| crystal | space group | system | theory | cell volume per atom [Å³/atom] | experiment |
|---|---|---|---|---|---|
| Os4BaSb12 skutterudite | - | - | DFT (r2SCAN) | 24 | - |
| La2MnN3 | P1 | - | DFT (r2SCAN) | 15 | - |
| Hf2V2C3 | R-3m | - | DFT (r2SCAN) | 12 | - |
| orthorhombic calcium titanate | Pnma, orthorhombic | - | r²SCAN+rVV10 | 11 | volume = 11.18 Å³/atom (diffraction) |
| KC3O4N3 | C2/m, monoclinic | - | r²SCAN+rVV10 | 12 | volume = 12.27 Å³/atom (93 K, diffraction) |
| Ga3Cu3Te4Se2 | C2, monoclinic | - | DFT (r2SCAN) | 25 | - |
| In14Co7Zr9 | Fm-3m, cubic | - | r²SCAN+rVV10 | 19 | - |
| Cu2PS4 | I-4, tetragonal | - | DFT (r2SCAN) | 18 | - |
| CuPt3Pd6 | P2_1/m, monoclinic | - | DFT (r2SCAN) | 15 | - |
| HgEu3O | Pm-3m, cubic | - | r²SCAN+rVV10 | 24 | - |
| C2H6O2Se | C2/c | - | r²SCAN+rVV10 | 10 | volume = 10.22 Å³/atom (243 K, diffraction) |
| silver tellurite | P2_1/c, monoclinic | - | HSE06+D3 | 15 | volume = 15.13 Å³/atom (diffraction) |
| NbTa4Si3 | I4/mcm, tetragonal | - | DFT (r2SCAN) | 16 | - |
| BiAlS3 | Ama2 | - | HSE06+D3 | 24 | - |
| ZnLuRbSe3 | Cmcm, orthorhombic | - | DFT (r2SCAN) | 28 | - |
| BaAc5Te8 | I-4 | - | r²SCAN+rVV10 | 36 | - |
| rock-salt TiB | Fm-3m | no spin | DFT (r2SCAN) | 12 | TiB (Pnma): volume = 10.67 Å³/atom (diffraction) |
| Ag17Pt9Ge | R3m, rhombohedral | - | DFT (r2SCAN) | 16 | - |
| In4GeSe4 | Pa-3, cubic | - | hybrid DFT (HSE06) | 29 | - |
| BiSb3Te3S3 | Cm, monoclinic | - | r²SCAN+rVV10 | 30 | - |
| AlSc6Bi17O36 | P1, triclinic | - | r²SCANh | 16 | - |
| FeSi4P4 | P1, triclinic | - | r²SCAN+rVV10 | 16 | - |
| MnHfBr6 | R3 | - | r²SCAN+rVV10 | 30 | - |
| ScYSe2 | R3m, rhombohedral | - | r²SCAN+rVV10 | 22 | - |